First-principles data

Compound & Space group & System & Method & Remark & Maximum zone-center phonon frequency (no LO-TO splitting) [cm-1] & measured \\
\hline
molybdenum ditelluride & - & 2D form, uniaxial strain of -1.6% in the sheet plane, transverse to the shortest primitive vector & Stillinger-Weber (force field) & without LO-TO splitting & 330 & - \\
HfTi2SiO8 & Pmm2 & - & PBEsol & without LO-TO splitting & 822 & - \\
α-quartz SiO2 & P3221 & +2% biaxial strain in the (0001) plane, other dimensions held & PBE & without LO-TO splitting & 1145 & unstrained SiO2 (P3221): highest zone-centre phonon = 1157 cm⁻¹ (1.5 K, infrared reflectivity fit) \\
ilmenite-type potassium metaantimonate & - & - & PBEsol & without LO-TO splitting & 635 & - \\
La2Ag17 & R-3m & - & PET-OMat-S (machine-learned potential) & without LO-TO splitting & 198 & - \\
InAlO3 & C2/m & - & MACE-MPA-0 (machine-learned potential) & without LO-TO splitting & 752 & - \\
w-boron nitride & No. 186 & biaxial ε_∥ = +2.4%, (0001) plane & r2SCAN & without LO-TO splitting & 1112 & unstrained BN (hexagonal, AA' stacking, P63/mmc): highest zone-centre phonon = 1367 cm⁻¹ (infrared spectroscopy) \\
cubic strontium hafnate & - & - & vdW-DF & without LO-TO splitting & 553 & - \\
cubic perovskite sodium tantalum oxide & - & - & PBE & without LO-TO splitting & 563 & - \\
half-Heusler MnNiSb & F-43m & - & MACE-MPA-0 (machine-learned potential) & without LO-TO splitting & 225 & - \\
ordered KCl0.5Br0.5 & No. 166 & biaxial ε_∥ = -1%, (0001) plane & MACE-MPA-0+D3(BJ) (machine-learned potential) & without LO-TO splitting & 153 & - \\
C & Fd-3m & +0.5% biaxial strain in the (111) plane & PBEsol & without LO-TO splitting & 1304 & unstrained C (diamond, Fd-3m): highest zone-centre phonon = 1333 cm⁻¹ (single crystal, confocal micro-Raman) \\
zinc blende indium(III) arsenide & No. 216 & biaxial ε_∥ = +0.75%, (110) plane & GFN1-xTB (tight binding) & without LO-TO splitting & 226 & unstrained InAs (zinc blende, F-43m): highest zone-centre phonon = 217.3 cm⁻¹ (300 K, Raman) \\
ordered Ga0.5Al0.5N & No. 156 & uniaxial [1-100] strain of +0.5% & PBEsol & without LO-TO splitting & 698 & - \\
β-H2CdO2 & - & - & PET-OMAD-S+D3(BJ) (machine-learned potential) & without LO-TO splitting & 3636 & highest zone-centre phonon = 3607 cm⁻¹ (powder, infrared absorption) \\
ordered W0.5Mo0.5STe & No. 187 & under an applied pressure of 6 GPa & PBE+D3(BJ) & without LO-TO splitting & 419 & - \\
CoPdSi & No. 216 & - & PET-OMat-S (machine-learned potential) & without LO-TO splitting & 360 & - \\
galena (lead sulphide) & - & - & PW91 & without LO-TO splitting & 53 & highest zone-centre phonon = 65 cm⁻¹ (at 300 K) \\
SnSi3Ge4 & P-43m & - & GFN1-xTB (tight binding) & without LO-TO splitting & 334 & - \\
InAlN2 & P3m1 & - & PBE & without LO-TO splitting & 691 & - \\
trimanganese silicide & No. 221 & - & PET-OMat-S (machine-learned potential) & without LO-TO splitting & 359 & - \\
Cd4Hg2S3Se3 & No. 156 & - & Stillinger-Weber (force field) & without LO-TO splitting & 362 & - \\
ordered In0.5Al0.5Sb & No. 31 & biaxially strained by +1.5% in the (100) plane, cell otherwise fixed & PBEsol & without LO-TO splitting & 291 & - \\
SrPbHf2O6 & Fm-3m & - & SevenNet-l3i5 (machine-learned potential) & without LO-TO splitting & 821 & - \\
Sr2CaO3 & No. 164 & biaxial ε_∥ = -2.4%, (0001) plane & PBE & without LO-TO splitting & 476 & - \\
Zr2Fe & I4/mcm & +1% uniaxial strain along [100] & r2SCAN & without LO-TO splitting & 252 & - \\
PdHf2 & No. 225 & - & r2SCAN & without LO-TO splitting & 152 & - \\
TiSi2O6 & No. 5 & biaxially strained by +1.5% in the (001) plane, cell otherwise fixed & PBE & without LO-TO splitting & 1095 & - \\
LiSbO2 & R-3m & - & PBE+D3(BJ) & without LO-TO splitting & 417 & - \\
orthorhombic palladium monosilicide & - & - & PET-OMat-S (machine-learned potential) & without LO-TO splitting & 359 & - \\
strontium orthovanadate & No. 166 & uniaxial [0001] strain of -1.2% & r2SCAN & without LO-TO splitting & 911 & - \\
MgSiN2 & P3m1 & - & PBE & without LO-TO splitting & 1024 & MgSiN2 (wurtzite-derived orthorhombic, Pna21): highest zone-centre phonon = 1026 cm⁻¹ (powder, Raman) \\